First-principles data

| compound | symmetry | system | method | result | experiment |
|---|---|---|---|---|---|
| tetragonal GaBAs2 | P-4m2 | +1.2% equibiaxial strain in (001) | r²SCAN | a 3.705 Å; c-axis length 5.322 Å; calculated density 5.236 g/cc; average nearest-neighbor distance 2.231 Å; shortest bond length from Ga to its first coordination sphere 2.396 Å; longest Ga–neighbour distance in the first coordination sphere 2.396 Å | - |
| cubic BAs | - | under 8 GPa | PBEsol | a 4.688 Å; calculated density 5.529 g/cc; average nearest-neighbor distance 2.030 Å; shortest bond length from As to its first coordination sphere 2.030 Å; longest As–neighbour distance in the first coordination sphere 2.030 Å; relative volume variation -5.012 % | BAs (F-43m) at ambient pressure: density = 5.22 g/cm³; BAs (zinc blende, F-43m) at ambient pressure: a = 4.778 Å |
| tetragonal RuCuAl4 | I422 | - | PBEsol | a 5.941 Å; c-axis length 5.119 Å; calculated density 5.009 g/cc; average nearest-neighbor distance 2.542 Å | - |
| 2H-Si | - | - | r²SCAN | a 3.829 Å; c-axis length 6.336 Å; calculated density 2.318 g/cc; average nearest-neighbor distance 2.351 Å; shortest bond length from Si to its first coordination sphere 2.351 Å; longest Si–neighbour distance in the first coordination sphere 2.369 Å | a = 3.8, c = 6.28 Å (Si(IV), hexagonal hP4, 293 K, metastable phase); Si (α): density = 2.33 g/cm³ (298 K) |
| AlB2-type TiB2 | - | -3% equibiaxial strain in (0001) | PBEsol | a 2.927 Å; c-axis length 3.231 Å; calculated density 4.814 g/cc; average nearest-neighbor distance 1.906 Å; shortest bond length from B to its first coordination sphere 1.690 Å; longest B–neighbour distance in the first coordination sphere 1.690 Å | unstrained TiB2 (P6/mmm): a = 3.03, c = 3.23 Å; unstrained TiB2 (hexagonal, P6/mmm): density = 4520 kg/m³ |
| theta-TaN | P-6m2 | +2.25% uniaxial strain along [1-100] | PBEsol | a 2.969 Å; c-axis length 2.862 Å; calculated density 15.03 g/cc; average nearest-neighbor distance 2.216 Å; shortest bond length from Ta to its first coordination sphere 2.216 Å; longest Ta–neighbour distance in the first coordination sphere 2.239 Å | unstrained TaN (P-6m2): a = 2.938, c = 2.883 Å (diffraction); unstrained TaN (hexagonal, P-62m): density = 14.36 g/cm³ (theoretical density) |
| rutile-type SiO2 | - | under 16 GPa | PBEsol | a 4.116 Å; c-axis length 2.651 Å; calculated density 4.442 g/cc; average nearest-neighbor distance 1.748 Å; shortest bond length from Si to its first coordination sphere 1.748 Å; longest Si–neighbour distance in the first coordination sphere 1.771 Å | SiO2 (stishovite, P42/mnm): density = 4.29 g/cm³ (quenched, zero pressure); SiO2 (stishovite, P42/mnm) at ambient pressure: a = 4.181, c = 2.666 Å |
| cubic NaPb3 | Pm-3m | - | PBEsol | a 4.849 Å; calculated density 9.388 g/cc; average nearest-neighbor distance 3.429 Å | a = 4.88 Å (fcc) |
| 3R-CuGaO2 | - | under 20 GPa | PBEsol | a 2.843 Å; c-axis length 16.93 Å; calculated density 6.947 g/cc; average nearest-neighbor distance 1.834 Å; shortest bond length from O to its first coordination sphere 1.801 Å; longest O–neighbour distance in the first coordination sphere 1.933 Å | CuGaO2 (R-3m) at ambient pressure: density = 6.034 g/cm³ (X-ray); CuGaO2 (delafossite, R-3m) at ambient pressure: a = 2.98 Å |
| dolomite CaMgC2O6 | R-3 | at 4 GPa | PBEsol | a 4.782 Å; c-axis length 15.46 Å; calculated density 2.999 g/cc; average nearest-neighbor distance 1.470 Å; shortest bond length from Ca to its first coordination sphere 2.333 Å; longest Ca–neighbour distance in the first coordination sphere 2.333 Å | CaMgC2O6 (dolomite, R-3) at ambient pressure: a = 4.808, c = 16.01 Å (hexagonal axes), density = 2.84 g/cm³ (293 K) |
| tetragonal ordered Mg0.5Cd0.5Se | P-4m2 | - | PBEsol | a 4.266 Å; c-axis length 5.969 Å; calculated density 4.505 g/cc; average nearest-neighbor distance 2.587 Å | - |
| rutile MgF2 | P42/mnm | at 2 GPa | PBEsol | a 4.603 Å; c-axis length 3.046 Å; calculated density 3.205 g/cc; average nearest-neighbor distance 1.972 Å; shortest bond length from Mg to its first coordination sphere 1.972 Å; longest Mg–neighbour distance in the first coordination sphere 1.991 Å | MgF2 (sellaite, P42/mnm) at ambient pressure: density = 3.15 g/cm³ (given as specific gravity); MgF2 (tP6, P42/mnm) at ambient pressure: a = 4.62 Å |
| alpha-Sn | Fd-3m | -1.2% equibiaxial strain in (111) | PBEsol | a 6.507 Å; calculated density 5.724 g/cc; average nearest-neighbor distance 2.815 Å; shortest bond length from Sn to its first coordination sphere 2.815 Å; longest Sn–neighbour distance in the first coordination sphere 2.828 Å; ε⊥ (normal to the (111) plane) 0.869 % | unstrained Sn (cubic (FCC lattice), Fd-3m): a = 6.491 Å; unstrained Sn (gray, cubic, Fd-3m): density = 5.769 g/cm³ (298 K) |
| löllingite-type RuAs2 | - | +1% equibiaxial strain in (001) | PBEsol | a 5.486 Å; lattice parameter b 6.233 Å; c-axis length 2.951 Å; calculated density 8.259 g/cc; average nearest-neighbor distance 2.458 Å; shortest bond length from Ru to its first coordination sphere 2.458 Å | RuAs2 (Pnnm): a = 5.41, b = 6.17 Å (on the paper's own axes); unstrained RuAs2 (loellingite, Pnnm): density = 8.364 g/cm³ (298 K) |
| hcp Cd | P63/mmc | - | r²SCAN | a 2.963 Å; c-axis length 5.791 Å; calculated density 8.479 g/cc; average nearest-neighbor distance 2.963 Å | a = 2.97, c = 5.61 Å (hcp, 298 K), density = 8.65 g/cm³ (hexagonal, 298 K) |
| trigonal PdAuSnSb | P3m1 | - | PBEsol | a 4.216 Å; c-axis length 5.537 Å; calculated density 10.60 g/cc; average nearest-neighbor distance 2.752 Å | - |
| zircon-type LuPO4 | I41/amd | under 6 GPa | PBEsol | a 6.699 Å; c-axis length 5.910 Å; calculated density 6.759 g/cc; average nearest-neighbor distance 1.651 Å; shortest bond length from O to its first coordination sphere 1.540 Å; longest O–neighbour distance in the first coordination sphere 1.540 Å | LuPO4 (I41/amd) at ambient pressure: a = 6.792, c = 5.954 Å (diffraction), density = 6.5 g/cm³ (single crystal, Ce-activated) |
| ScGaN2 | R-3m | - | PBEsol | a 3.109 Å; c-axis length 14.77 Å; calculated density 5.749 g/cc; average nearest-neighbor distance 2.163 Å | - |
| alpha-MgH2 | P42/mnm | - | PBEsol | a 4.469 Å; c-axis length 3.005 Å; calculated density 1.456 g/cc; average nearest-neighbor distance 1.925 Å | a = 4.503, c = 3.012 Å (α, rutile type), density = 1.45 g/cm³ (tetragonal, 298 K) |
| YTaO4 | I-4m2 | - | PBEsol | a 3.987 Å; c-axis length 11.01 Å; calculated density 6.333 g/cc; average nearest-neighbor distance 2.011 Å | YTaO4 (phase not stated): density = 7.5 g/cm³ (Nb-activated phosphor) |
| wurtzite AlN | P63mc | - | PBEsol | a 3.114 Å; c-axis length 4.984 Å; calculated density 3.253 g/cc; average nearest-neighbor distance 1.891 Å | a = 3.11, c = 4.97 Å (wurtzite), density = 3.3 g/cm³ (ceramic, 99% purity) |
| rock-salt ScSb | - | - | PBEsol | a 5.802 Å; calculated density 5.669 g/cc; average nearest-neighbor distance 2.901 Å; average distance from Sb to its 6 nearest neighbors 2.901 Å | a = 5.838 Å (NaCl type, X-ray diffraction) |
| zinc-blende SiC | - | - | r²SCAN | a 4.355 Å; calculated density 3.224 g/cc; average nearest-neighbor distance 1.886 Å; average distance from C to its 4 nearest neighbors 1.886 Å | a = 4.358 Å (β), density = 3.21 g/cm³ (β (3C), 293 K) |
| zincite (ZnO) | - | - | PBEsol | a 3.238 Å; c-axis length 5.225 Å; calculated density 5.698 g/cc; average nearest-neighbor distance 1.973 Å; shortest bond length from Zn to its first coordination sphere 1.973 Å; longest Zn–neighbour distance in the first coordination sphere 1.980 Å | a = 3.249, c = 5.207 Å (wurtzite, 300 K), density = 5.61 g/cm³ (theoretical density) |